Simulation summary

According to PBE, rhombohedral InGaZnO4 [#160] (-1.2% biaxial strain in the (0001) plane) has a calculated smallest valence-to-conduction band gap at the same k-point of 1.158 eV. Experimentally, unstrained InGaZnO4 (R-3m) has a band gap of 3.5 eV (single crystal). According to HSE06, SnSi3O8 [P3] (on the lattice of GeSi3O8) has a calculated smallest valence-to-conduction band gap at the same k-point of 5.481 eV. At the GW (G0W0@PBE) level, monoclinic InZnSiN3 [#9] (+1.2% biaxial strain in the (001) plane) shows a calculated smallest valence-to-conduction band gap at the same k-point of 2.905 eV. According to HSE06@PBE, Rb3TaO8 [I-42m] (on the lattice of K3TaO8) has a calculated smallest valence-to-conduction band gap at the same k-point of 5.959 eV. According to GW (G0W0@LDA), zinc-blende CdS [F-43m] (+2% uniaxial strain along [111]) has a calculated smallest valence-to-conduction band gap at the same k-point of 1.951 eV. Experimentally, unstrained CdS (sphalerite, F-43m) has a band gap of 2.42 eV (298 K). At the HSE06 level, Li2SnF6 [P-31m] (+0.5% uniaxial strain along [11-20]) shows a calculated smallest valence-to-conduction band gap at the same k-point of 7.359 eV. At the PBEsol level, cubic Cs2TlBiBr6 [#225] shows a calculated smallest valence-to-conduction band gap at the same k-point of 1.612 eV. According to LAK, LuYAl2O6 [P4/mmm] (at 3 GPa) has a calculated smallest valence-to-conduction band gap at the same k-point of 4.301 eV. At the GLLB-SC level, trigonal W2Mo2SeTe7 [#156] shows a calculated smallest valence-to-conduction band gap at the same k-point of 0.845 eV. At the vdW-DF-C09 level, Mg3ZnO4 [C2/m] (-3.6% biaxial strain in the (001) plane, other dimensions held) shows a calculated smallest valence-to-conduction band gap at the same k-point of 4.162 eV. At the LAK level, high tridymite (SiO2) (+2.4% uniaxial strain along [11-20]) shows a calculated smallest valence-to-conduction band gap at the same k-point of 5.542 eV. In the lab, unstrained SiO2 (P42/mnm) shows an optical gap of 8.75 eV (single crystal, 290 K, optical absorption threshold). At the HSE06@PBE level, monoclinic La2TaNbO8 [#5] (-1.5% biaxial strain in the (100) plane) shows a calculated smallest valence-to-conduction band gap at the same k-point of 5.909 eV. At the PBE level, Sc3InN4 [R-3m] (+1.6% biaxial strain in the (0001) plane, other dimensions held) shows a calculated smallest valence-to-conduction band gap at the same k-point of 1.734 eV. According to PBE, hexagonal MgS [#186] has a calculated smallest valence-to-conduction band gap at the same k-point of 3.328 eV. According to GLLB-SC, GeSiO4 [C2221] has a calculated smallest valence-to-conduction band gap at the same k-point of 7.710 eV. At the HSE06@PBE level, CdZnTe2 [Cm] shows a calculated smallest valence-to-conduction band gap at the same k-point of 1.624 eV. According to HSE06@PBE, monoclinic LaSn2TaO6 [#12] has a calculated smallest valence-to-conduction band gap at the same k-point of 3.017 eV. According to HSE06@PBE, cubic Cs2LiInCl6 [#225] has a calculated smallest valence-to-conduction band gap at the same k-point of 4.058 eV. According to HSEsol, a sheet of Bi5SbTe9 (-1% biaxial strain in its plane) has a calculated smallest valence-to-conduction band gap at the same k-point of 1.581 eV. At the GW (G0W0@PBE) level, cubic CsI [#225] (+3% biaxial strain in the (001) plane, other dimensions held) shows a calculated smallest valence-to-conduction band gap at the same k-point of 5.838 eV. In the lab, unstrained CsI (Pm-3m) shows a band gap of 6.1 eV (300 K, Tl-activated scintillator). According to LDA, orthorhombic Sb2Te3 [#62] (+3% biaxial strain in the (100) plane, other dimensions held) has a calculated smallest valence-to-conduction band gap at the same k-point of 0.463 eV. According to HSE06@PBE, Hg2SeTe [P2] has a calculated smallest valence-to-conduction band gap at the same k-point of 0.956 eV. At the B3LYP level, trigonal WMoSSe3 [#156] (+2% uniaxial strain along [11-20], other dimensions held) shows a calculated smallest valence-to-conduction band gap at the same k-point of 1.744 eV. At the HSE06 level, wurtzite BP [#186] shows a calculated smallest valence-to-conduction band gap at the same k-point of 3.668 eV. When BP (F-43m) is measured, the smallest direct gap is 4.25 eV (film, photo- and electroreflectance). According to HSE06@PBE, rhombohedral Li7TaO6 [#146] has a calculated smallest valence-to-conduction band gap at the same k-point of 6.738 eV. At the LDA level, tetragonal AgI [#129] (+3% biaxial strain in the (001) plane, other dimensions held) shows a calculated smallest valence-to-conduction band gap at the same k-point of 1.123 eV. Experiment gives unstrained AgI (P63mc) a band gap of 2.8 eV. At the r2SCAN level, triclinic AlNbO4 [#2] shows a calculated smallest valence-to-conduction band gap at the same k-point of 3.350 eV. According to HSE06, wurtzite AlP has a calculated smallest valence-to-conduction band gap at the same k-point of 3.316 eV. When AlP (F-43m) is measured, the smallest direct gap is 3.6 eV (298 K, at zone centre). According to HSE06, tetragonal YIn2AlN4 [#139] has a calculated smallest valence-to-conduction band gap at the same k-point of 1.555 eV. According to HSE06@PBE, Al2BAs3 [P3m1] has a calculated smallest valence-to-conduction band gap at the same k-point of 0.950 eV. According to HSE06, orthorhombic TlI has a calculated smallest valence-to-conduction band gap at the same k-point of 2.500 eV. As measured, it has a band gap of 2.79 eV. At the HSE06@PBE level, monoclinic Si3CO8 [#5] shows a calculated smallest valence-to-conduction band gap at the same k-point of 7.887 eV.